{"compound": "Cd3MgSeTe3", "space_group": "P3m1", "system": "-2.4% isotropic strain within the (0001) plane", "method": "r2SCAN meta-GGA", "average volume per atom [Å³/atom]": 32}
{"compound": "KRbCu2C4", "space_group": "P4/mmm", "method": "SevenNet-0 (machine-learned potential)", "average volume per atom [Å³/atom]": 24}
{"compound": "Mn-Co-Al compound MnCo3Al2", "space_group": "Cmmm", "system": "at p = 8 GPa", "method": "DFT (PBEsol)", "average volume per atom [Å³/atom]": 11}
{"compound": "TaMoN2", "space_group": "Pmm2", "system": "Pmm2 order with 50% unlike pairs", "method": "PET-OMAD-S (machine-learned potential)", "average volume per atom [Å³/atom]": 10}
{"compound": "Ag3TlGa2Te6", "space_group": "I-4", "method": "r2SCAN meta-GGA", "average volume per atom [Å³/atom]": 32}
{"compound": "lanthanum nickel iron silicide La2NiFeSi4", "space_group": "Amm2", "method": "PET-OMat-S (machine-learned potential)", "average volume per atom [Å³/atom]": 18}
{"compound": "YPO4", "space_group": "I41/amd", "method": "SevenNet-0 (machine-learned potential)", "average volume per atom [Å³/atom]": 11, "experimental value": "volume 11.90 Å³/atom (diffraction)"}
{"compound": "Ti2VTe4", "space_group": "P-1", "system": "+0.8% biaxial strain in the (001) plane", "method": "CHGNet 0.3.0 (machine-learned potential)", "average volume per atom [Å³/atom]": 24}
{"compound": "C8H9NO", "space_group": "P-1", "method": "HSE06+D3", "average volume per atom [Å³/atom]": 9, "experimental value": "volume 9.31 Å³/atom (153 K, diffraction)"}
{"compound": "lithium barium cobalt hydride LiBaCoH6", "space_group": "F-43m", "method": "WC", "average volume per atom [Å³/atom]": 11}
{"compound": "CuPS3", "space_group": "C2/m", "system": "43% unlike-species pairs, C2/m ordering", "method": "PET-MAD-S 1.6 (machine-learned potential)", "average volume per atom [Å³/atom]": 22}
{"compound": "Cd-Sn compound Cd5Sn3", "space_group": "P4/mmm", "method": "HSE06 hybrid DFT", "average volume per atom [Å³/atom]": 24}